Computed values

| formula | space group | system | theory | remark | result | experiment |
|---|---|---|---|---|---|---|
| ordered ReS₁.₂Se₀.₈ | Cm | - | rev-vdW-DF2 | doubtful: it includes the strain energy of another functional's geometry | formation energy per atom -0.3 eV/atom | - |
| Hf2PdH2 | I4/mmm | - | r2SCAN+SOC | - | formation energy per atom -0.6 eV/atom | - |
| Li₂RbAsBr₆ | R3̄ | - | PET-OMat-S (machine-learned potential) | - | formation energy per atom -1.3 eV/atom | - |
| In-Cu compound In₅Cu | P3̄m1 | - | GGA-PBEsol | - | mean density of states in a window of roughly ±0.2 eV centred on EF 0.437 states/eV per atom; ħω_p (directional average) 9.522 eV; ab-plane unscreened plasma frequency 9.521 eV; free-carrier plasma energy in the c direction 9.523 eV; product of resistivity and electron mean free path, averaged over directions 7.536 10⁻¹⁶ Ω m²; ρλ perpendicular to the c-axis 7.573 10⁻¹⁶ Ω m² | - |
| 4H-Ag | P6₃/mmc | - | PET-OMAD-S (machine-learned potential) | - | V/N 17 Å3/atom | volume = 18.04 Å³/atom (diffraction) |
| Hf-Ag compound HfAg₅ | P4/mmm | ε_biax = -1% in the (001) plane | r²SCAN | - | mean density of states in a window of roughly ±0.2 eV centred on EF 0.503 states/eV per atom; energy relative to the unstrained structure 1.074 meV atom⁻¹; ⟨σ∥⟩ (tension positive) -1.016 GPa | - |
| Mg-Y-Pd-Rh compound MgYPdRh | F4̄3m | - | r²SCAN | - | bulk modulus K 108 GPa | - |
| MgTa2O6 | P42/mnm | - | GGA-PBEsol | - | lowest optical phonon frequency at Γ (imaginary shown as negative) 31.54 1/cm | - |
| 2H-VS₂ | P6₃/mmc | - | rVV10 | without LO-TO splitting | highest optical phonon frequency at Γ 404 1/cm | VS2 (P-3m1): highest zone-centre phonon = 390 cm⁻¹ (powder, 5 K, far-infrared absorption in a CsI pellet) |
| PbNb2O6 | C2/m | +3% biaxial strain in the (001) plane | GGA-PBEsol | - | energy relative to the unstrained structure 15.49 meV atom⁻¹; ⟨σ∥⟩ (tension positive) 5.537 GPa | - |
| FrAgF5 | C2/m | +1% biaxial strain in the (010) plane | GGA-PBEsol | - | V/N 19 Å3/atom | - |
| SrIr2O6 | P-31m | - | HSE | - | maximum site-projected spin moment 0.001 μ_B | - |
| ordered In₀.₂₅Al₀.₇₅N | P3m1 | ε_biax = +2.4% in the (0001) plane | PET-MAD-S 1.6+D3(BJ) (machine-learned potential) | - | energy relative to the unstrained structure 15.29 meV atom⁻¹; ⟨σ∥⟩ (tension positive) 8.512 GPa | - |
| FePb2 | I4/mcm | - | r²SCAN | without LO-TO splitting | highest optical phonon frequency at Γ 152 1/cm | - |
| Sr-Ca-Cu-Ga compound SrCaCu₂Ga₂ | P3̄m1 | - | HSE | - | bulk modulus K 37 GPa | - |
| Al₂GaBN₄ | I4̄ | at 2 GPa | HSE | - | calculated minimum vertical band gap 4.370 eV | - |
| lithium zirconium phosphide Li₂ZrP₂ | P3̄m1 | - | WC | - | lowest optical phonon frequency at Γ (imaginary shown as negative) 180.3 1/cm | - |
| InAl2B2N5 | Imm2 | +3% uniaxial strain along [001], other dimensions held | r²SCAN | without LO-TO splitting | highest optical phonon frequency at Γ 918 1/cm | - |
| rhodium aluminum boride Rh₂AlB₂ | I4/mmm | - | MACE-MPA-0 (machine-learned potential) | - | bulk modulus K 228 GPa | - |
| Ga₂GeTe | I4̄2d | ε_biax = +1% in the (001) plane | PET-OMat-S (machine-learned potential) | - | V/N 28 Å3/atom | - |
| Ba3Lu4O9 | R32 | +1.8% shear strain between [11-20] and [1-100] | r²SCAN | without LO-TO splitting | highest optical phonon frequency at Γ 690 1/cm | - |
| magnesium mercury zinc selenide MgHgZn₂Se₄ | P4̄m2 | - | GGA-PBEsol | - | θD from elastic constants 216.4 K | - |
| In₂AlBNP₃ | Cm | - | MACE-MPA-0 (machine-learned potential) | - | vt (polycrystal) 2.430 km/s; θD from elastic constants 307.1 K | - |
| Al₂ZnSiN₄ | I4̄2m | - | PBEsol+D3(BJ) | - | V/N 10 Å3/atom | - |
| Zr2WN | P63/mmc | - | MS-PBEl | - | V/N 16 Å3/atom | - |
| lanthanum lutetium cobalt silicide La₃LuCo₄Si₄ | I4mm | - | PET-OMat-S (machine-learned potential) | - | θD from elastic constants 331.9 K | - |
| BiKSeTe | R3m | - | HSE | - | calculated minimum vertical band gap 1.970 eV; hole conductivity effective mass (directional harmonic mean) 1.598 m0 | - |
| RbHCl2 | I4/mcm | - | PET-OMat-S+D3(BJ) (machine-learned potential) | - | bulk modulus K 15 GPa | - |
| Ca-La-Ag compound CaLaAg₄ | Imm2 | - | HSE | - | mean density of states in a window of roughly ±0.2 eV centred on EF 0.524 states/eV per atom | - |
| zinc lead bismuth arsenide Zn₂Pb₂Bi₃As | C2 | - | GGA-PBEsol | - | V/N 33 Å3/atom | - |
| Rb2LaBiTe4 | P2/m | - | PET-MAD-S 1.6 (machine-learned potential) | - | formation energy per atom -1.3 eV/atom | - |
| magnesium nickel phosphide MgNiP | P6̄m2 | - | r²SCAN | - | lowest optical phonon frequency at Γ (imaginary shown as negative) 197.3 1/cm | - |